## magnesium tin zinc oxide (Mg3Sn2ZnO6) (Pm)
LDA results
directionally averaged hole effective mass (harmonic mean): 1.662 mₑ

## Hg6SSeTe4 (P3m1)
Stillinger-Weber (force field) results
softest optical mode frequency at q = 0 (negative if unstable): 19.26 cm⁻¹

## TaVWRu intermetallic (P4mm)
r2SCAN results
remark: without LO-TO splitting
top zone-centre optical mode: 308 cm⁻¹

## iridium tantalum oxide (IrTaO4) (I41md)
PBEsol results
softest optical mode frequency at q = 0 (negative if unstable): 118.8 cm⁻¹

## molybdenum dinitride (Fd-3m)
HSE06 results
theoretical Eg^dir: 0.773 eV

## Pb3Sn3Se4S2 (P1)
LDA results
excess enthalpy over a mechanical mixture of R3m PbSnSe2 and R3m PbSnS2: 6.635 meV atom⁻¹

## molybdenum diarsenide (P63/mmc)
HSE06 results
softest optical mode frequency at q = 0 (negative if unstable): 64.14 cm⁻¹

## Zr3PdCu2Al3 (P-62m)
MACE-MPA-0 (machine-learned potential) results
formation energy from the elements: -0.55 eV atom⁻¹

## K2GaO2F (P-3m1)
PBEsol results
theoretical electronic band gap: 3.21 eV

## Tl4H2SeSBr2 (Pm)
AM05 results
remark: doubtful: it includes the strain energy of another functional's geometry
excess enthalpy over a mechanical mixture of P21/m Tl2HSBr and P21/m Tl2HSeBr: 0.879 meV atom⁻¹

## Al (Fm-3m), -3.6% uniaxial strain along [111]
PBEsol+D3 results
remark: doubtful: the k-mesh, or the interpolation on it, may be too coarse
mean atomic volume: 15.6 Å^3/atom
measured: unstrained Al (Fm-3m): volume 16.41 Å³/atom (diffraction)

## AgCuAl2 intermetallic (I-4m2), cell parameters taken from AgCuZn2
SCAN results
theoretical electronic band gap: 0.00 eV

## MoZn3 intermetallic (Pm-3m)
HSE06 results
formation energy from the elements: -0.04 eV atom⁻¹

## In2Ga6Se7S (P3m1), +0.5% biaxial strain in the (0001) plane
HSE06+D3(BJ) results
remark: without LO-TO splitting
top zone-centre optical mode: 326 cm⁻¹

## In2AlGaB2Sb6 (P1)
optB88-vdW results
remark: doubtful: it includes the strain energy of another functional's geometry
formation energy from the elements: 0.15 eV atom⁻¹

## Ti4WIr3 intermetallic (I4/mmm)
PBEsol results
mean atomic volume: 14.7 Å^3/atom

## AgCNS (Pnnm), under biaxial strain of +1.5% in the (001) plane
HSE06 results
cell length a: 7.309 Å
unit-cell parameter b: 11.66 Å
c-axis lattice parameter: 4.236 Å
density ρ: 3.054 g/cm³
mean nearest-neighbour distance: 1.547 Å
d_min(C–first shell): 1.158 Å
measured: AgCNS (Pnnm): a = 7.043, b = 11.219, c = 4.083 Å (diffraction, on the paper's own axes); unstrained AgCNS (C2/c): density 3.746 g/cm³

## Ca2PtO4 (Pbam)
r2SCAN results
mean atomic volume: 12.5 Å^3/atom

## Y2RuAl intermetallic (P4/mmm)
PBEsol results
bulk modulus: 87 GPa

## CaCuTeF (P4/nmm), +1.5% biaxial strain in the (001) plane
vdW-DF3-opt2 results
E_strained − E_unstrained: 2.016 meV atom⁻¹
mean in-plane stress (negative in compression): 1.305 GPa

## AuCuF6 (R-3)
PET-MAD-S 1.6 (machine-learned potential) results
mean atomic volume: 13.5 Å^3/atom

## copper cadmium gallium sulfide (CuCdGaS3) (Cm), under biaxial strain of +1.5% in the (001) plane
PBE0 results
theoretical Eg^dir: 2.072 eV

## B19 WIr (Pmma), +1.6% biaxial strain in the (001) plane
PET-OMat-S (machine-learned potential) results
mean atomic volume: 15.5 Å^3/atom
measured: unstrained WIr (Pmma): volume 14.78 Å³/atom (diffraction)

## Na2HgBr2I2 (P1)
PBEsol results
formation energy from the elements: -1.06 eV atom⁻¹

## NiIn2 (Fm-3m), -1% biaxial strain in the (001) plane
HSE06 results
softest optical mode frequency at q = 0 (negative if unstable): 135.6 cm⁻¹

## ruthenium aluminum silicide (Ru3Al2Si) (P4/mmm), cell parameters taken from Co3Al2Si
r2SCAN results
remark: without LO-TO splitting
top zone-centre optical mode: 471 cm⁻¹

## 3R-TaS2 (R3m), -2% biaxial strain in the (0001) plane
r²SCAN+rVV10 results
theoretical electronic band gap: 0.00 eV

## ZnHgGe2O6 (R3)
QSGW results
theoretical Eg^dir: 3.417 eV

## Mg6SnAl intermetallic (P4/mmm)
PET-MAD-S 1.6 (machine-learned potential) results
second-order elastic constant C44: 30.03 GPa
νH: 0.233
polycrystalline longitudinal sound velocity: 5.427 km s⁻¹
polycrystalline shear wave velocity: 3.201 km s⁻¹
Debye characteristic temperature from elastic data: 380.6 K

## sodium beryllium antimonide (NaBeSb) (P-6m2)
AM05 results
mean atomic volume: 23.7 Å^3/atom
measured: NaBeSb (P63/mmc): volume 23.10 Å³/atom (diffraction)

## AgRhS2 (R-3m)
MS2 results
remark: doubtful: it includes the strain energy of another functional's geometry
formation energy from the elements: -0.36 eV atom⁻¹

## Mg2Cu6B (Fm-3m)
PBEsol results
density of electronic states g(E) within roughly 0.2 eV on either side of the Fermi level: 0.260 states/eV per atom